First-principles data

* aluminum nitride(10-10) surface, film 5.4 angstroms in thickness: DFT-LDA (remark: doubtful: it includes the strain energy of another functional's geometry) surface energy 2.25 J/m2
* BaPtP (No. 198), substitutional potassium on the barium site (K_Ba), doped with 25% potassium: MS2 (remark: doubtful: the average over energy may be far from the value at the Fermi level itself, and can even change the other way) density of states within about 0.4 eV of the Fermi level 0.376 states/eV per atom
* ordered AlAs0.5Sb0.5(11-20) surface (No. 156), film 6.3 angstroms in thickness: DFT (PBE) calculated smallest direct gap 0.921 eV
* BaPbSn2O6(100) surface (No. 121), film 11.7 angstroms in thickness: DFT (PBE) ionization energy 5.77 eV
* ordered In0.4Ga0.6P(11-20) surface (No. 160), film 5.9 angstroms in thickness: DFT-LDA electron affinity 5.02 eV
* Li5AlO4 (Pmmn), (010) surface, 9.6 Å film: WC (remark: doubtful: it includes the strain energy of another functional's geometry) surface energy 1.04 J/m2
* Ir2Al9 (P21/c): PET-MAD-S 1.6 (machine-learned potential) volume 16.2 Å³/atom; vs experiment: volume = 16.23 Å³/atom (diffraction)
* C15b MgCu4Sn, neutral hydrogen interstitial (H_i), 24-atom simulation cell, with respect to the elemental phases: DFT (PBEsol) formation energy 0.44 eV
* TaWMoN3 (No. 31), neutral molybdenum vacancy defect (Vac_Mo), 24-atom simulation cell, with respect to the elemental phases: DFT (PBEsol) formation energy -0.63 eV
* ordered Ta0.5Nb1.5O5 (No. 6): DFT (PBEsol) (remark: doubtful: it includes the strain energy of another functional's geometry) energy of mixing from Ta2O5 and Nb2O5 in the Pbam structure 0.680 meV/atom
* CsI, (001) film, about 8 Å thick, with Rb for the outermost Cs: DFT (PBEsol) calculated band gap 3.81 eV
* ordered VSe0.5S0.5 (No. 59): DFT (PBEsol) lattice constant a 3.216 Å, lattice constant b 6.145 Å, lattice constant c 5.734 Å, density 6.240 g/cm³, mean distance to the nearest neighbour 2.353 Å, shortest distance between two atoms 2.290 Å
* ScAl3O6 (No. 146), neutral aluminum vacancy defect (Vac_Al) (site 1 of 3), cell size N_atoms = 40: r²SCAN+rVV10 net spin moment of the cell 3 μB, largest spin moment on one atom 0.497 μB
* low cristobalite (silica), (001) surface plane, film 7.0 angstroms in thickness: HSE06@PBE ionization energy 9.45 eV; vs experiment: SiO2 (amorphous): ionisation energy = 9.4 eV
* tetragonal BaO2 (I4/mmm), (110) surface, 8.0 Å film: r2SCAN meta-GGA (remark: doubtful: the cell, or its vacuum, may be too small for this result) electron affinity 0.47 eV
* Y2Sc2InN5 (No. 12), neutral hydrogen interstitial (H_i), 30-atom simulation cell, with respect to the elemental phases: DFT (PBEsol) (remark: doubtful: it includes the strain energy of another functional's geometry) formation energy 0.53 eV